Calculated properties

1. trigonal HfPI (P3m1, trigonal): PBE+D3(BJ) lowest optical phonon at the zone centre (negative if imaginary) 80.85 cm⁻¹
2. cubic TiPdSi (F-43m, cubic): PBEsol calculated band gap 0.82 eV
3. tetragonal SrTiO3 (P4mm, tetragonal), at 6 GPa: PBEsol (remark: without LO-TO splitting) highest zone-center phonon 571 cm-1 [lab value: SrTiO3 (cubic perovskite, Pm-3m) at ambient pressure: highest zone-centre phonon = 546 cm⁻¹ (earlier experimental reports)]
4. MoCSi (I4mm), +0.8% biaxial strain in the (001) plane: PBEsol density of states within about 0.2 eV of the Fermi level 0.406 states/eV per atom, mean Fermi velocity 4.670 10⁵ m/s, energy relative to the unstrained cell 1.682 meV/atom, mean in-plane stress, positive in tension 2.757 GPa